DFT results

Within DFT (PBEsol), a (11-20)-oriented HfTaVC2 surface [R3m, #160] (7.8 Å thick film) is found to have a vacuum work function of 3.38 eV.

A (110) film of YScPd2 (about 7 Å thick, with Pt for the outermost Pd) was studied in r2SCAN meta-GGA, where its vacuum work function equals 3.43 eV.

a (100)-oriented Cu8Al surface [I4/mmm, #139] (7.6 Å thick film) was studied in TM, where its vacuum work function equals 4.55 eV.

a (10-11)-oriented Cu6Al surface [R-3m, #166] (11.2 Å thick film) was studied in BEEF-vdW, where its vacuum work function equals 4.58 eV.

a (001)-oriented MnAsSe surface [P21/c, #14] (10.7 Å thick film) was studied in DFT-LDA, where its vacuum work function equals 5.04 eV.

A (101) film of Ta5W4Zn (about 13 Å thick ({510} on the underlying cubic axes), with Hf for the outermost Ta) was studied in HSE06 hybrid DFT, where its vacuum work function equals 3.80 eV.

a (001)-oriented Zr6N2O surface [Pnnm, #58] (19.5 Å thick film) was studied in DFT (PBEsol), where its vacuum work function equals 3.07 eV.

a (11-20)-oriented TaMo3C2N2 surface [P-6m2, #187] (7.2 Å thick film) was studied in vdW-DF-cx, where its vacuum work function equals 4.18 eV.

Within DFT (PBEsol), a (11-20)-oriented Co2NiCu3 surface [P3m1, #156] (4.9 Å thick film) is found to have a vacuum work function of 4.54 eV.

a (001)-oriented Ca2W2N5 surface [C2/m, #12] (5.7 Å thick film) was studied in optB88-vdW, where its vacuum work function equals 2.76 eV.

Within DFT-LDA, a (010)-oriented Y2Cu2Ga surface [C2/c, #15] (10.8 Å thick film) is found to have a vacuum work function of 2.99 eV.

Within r2SCAN+rVV10, the (10-10) surface of LaRu2NiGa4 [R-3m] (6.0 Å film) is found to have a vacuum work function of 3.98 eV.

a (010)-oriented YIrGe surface [Pnma, #62] (4.3 Å thick film) was studied in rev-vdW-DF2, where its vacuum work function equals 3.35 eV.

a (10-10)-oriented SrAu2In surface [P63/mmc, #194] (12.4 Å thick film) was studied in r2SCAN meta-GGA, where its vacuum work function equals 3.18 eV.

In the lab, TaS2 (P63/mmc) shows a work function of 5.6 eV. Within r2SCAN+D3(BJ), a freestanding sheet of 2H-TaS2 [P63/mmc, #194] (1L) is found to have a vacuum work function of 6.05 eV.

a (110)-oriented MgRuCoSi surface [F-43m, #216] (6.2 Å thick film) was studied in DFT (PBEsol), where its vacuum work function equals 4.27 eV.

The (110) surface of Mg5Pd4Sn [P4/mmm] (4.4 Å film) was studied in BEEF-vdW, where its vacuum work function equals 4.09 eV.

a (100)-oriented Mn2ZrGe2 surface [I4/mmm, #139] (3.8 Å thick film) was studied in DFT-LDA, where its vacuum work function equals 4.38 eV.

Within r2SCAN meta-GGA, the (11-20) surface of SrMgAg2Zn2 [P-3m1] (6.8 Å film) is found to have a vacuum work function of 3.47 eV.

Within HSE06 hybrid DFT, the (110) surface of RuIr3 [P4/mmm] (7.6 Å film) is found to have a vacuum work function of 5.60 eV.

Within HSE06 hybrid DFT, a (10-11) thin film of SrZn2 (~14 Å thick) is found to have a vacuum work function of 2.58 eV.

a (101)-oriented RhNi4Al5 surface [P4/mmm, #123] (8.5 Å thick film) was studied in SG4, where its vacuum work function equals 4.25 eV.

Within HSE06 hybrid DFT, a (001)-oriented Y5SnS4 surface [I4/m, #87] (11.2 Å thick film) is found to have a vacuum work function of 2.85 eV.

Within PBEsol+D3, a (11-20)-oriented InAu2Sb surface [R-3m, #166] (10.4 Å thick film) (remark: doubtful: the cell's symmetry or starting geometry may have kept it from a lower structure) is found to have a vacuum work function of 4.40 eV.

Within r2SCAN meta-GGA, a freestanding sheet of ZrNbTe4 [C2/m, #12] (1L) is found to have a vacuum work function of 4.73 eV.

A (111) thin film of Pd6Zn2B (≈9-Å-thick layer with the outermost Pd substituted by Rh, indices in the ordered crystal's lattice basis) was studied in DFT (PBEsol), where its vacuum work function equals 4.97 eV.

Within DFT-LDA, a (010)-oriented CaAg2ZnF8 surface [C2/m, #12] (10.3 Å thick film) is found to have a vacuum work function of 7.50 eV.

The (100) surface of Ba5Sr4 [I4/mmm] (21.5 Å film) was studied in r2SCAN meta-GGA, where its vacuum work function equals 2.35 eV.

a (100)-oriented marcasite-type NiSe2 surface (9.7 Å thick film) was studied in r2SCAN+rVV10, where its vacuum work function equals 5.18 eV.

a (100)-oriented SrRuRhP2 surface [I-4m2, #119] (7.9 Å thick film) was studied in r2SCAN+SOC, where its vacuum work function equals 4.23 eV.

Within HSE06 hybrid DFT, a (010)-oriented Pd3NiZn2 surface [Cmmm, #65] (6.3 Å thick film) (remark: doubtful) is found to have a vacuum work function of 4.50 eV.

a (001)-oriented VP4 surface [C2/c, #15] (5.4 Å thick film) was studied in DFT (PBEsol), where its vacuum work function equals 5.05 eV.